DFT results

Compound, Space group, System, Method, Remark, Theoretical band gap [eV], measured
beta-Li2SO4, P21/c, -, HSE06@PBE, -, 7.92, -
ferroelectric orthorhombic ZrO2(100) slab, -, 10.6 Å thin film, PBEsol, -, 3.74, ZrO2 (phase not stated): band gap = 5.8 eV (gate oxide)
orthorhombic Nb2WVO8, Cmm2, -, AM05, not the ground state, 0.00, -
SrCaSn, Pnma, "(010) surface, 10.3 Å film", PBE, -, 0.27, -
HfNbO4, Pmmn, -, r2SCAN+SOC, -, 0.00, -
antifluorite Li2Se(111) slab, Fm-3m, 10.3 Å thin film, PBE0@PBE, -, 4.73, -
IrNi2Cu2Al5, Cm, -, r2SCAN, -, 0.00, -
tetragonal HfZrO4(100) slab, I-4m2, 4.0 Å thin film, HSE06@PBE, -, 5.95, -
B20 RuGe, P213, "(001) surface, 9.8 Å film", TPSS, -, 0.00, "bulk RuGe (B20 cubic, P213): band gap = 0.15 eV (ceramic, electrical resistivity)"
orthorhombic BaZnOS, Cmcm, -, PBEsol, -, 2.14, "band gap = 3.9 eV (powder, diffuse reflectance)"
orthorhombic Hf2Ti3N5(001) slab, Immm, 7.6 Å thin film, PBE, -, 0.00, -
monoclinic Ga2AlP2As, Cm, -, PBE0@PBE, -, 2.77, -
rhombohedral PbCdSSe(11-20) slab, R3m, 4.2 Å thin film, PBE0@PBE, -, 3.41, -
pyrite-type SnO2, Pa-3, "(001) surface, 5.2 Å film", PBEsol, -, 0.86, SnO2 (P42/mnm): band gap = 3.7 eV (n-type)
rhombohedral Ga2TeSe, R3m, "ultrathin sheet, 1L", HSE06@PBE, -, 1.92, "GaTe0.5Se0.5 (alloy, monoclinic, C2/m): band gap = 1.8 eV (nanostructure, photoluminescence)"
cubic CdO(110) slab, F-43m, 5.4 Å thin film, PBEsol, -, 0.78, "bulk CdO (Fm-3m): band gap = 0.84 eV (100 K, thermoreflectance)"